When YTiO3 (Pnma) is measured, the volume is 11.55 Å³/atom (293 K, diffraction). According to PBEsol, YTiO₃ (#221) has a volume per atom of 11.3 Å3/atom.
According to PBEsol, ScGa3Al2N6 (P3m1) (at 8 GPa) has a volume per atom of 11.1 Å3/atom.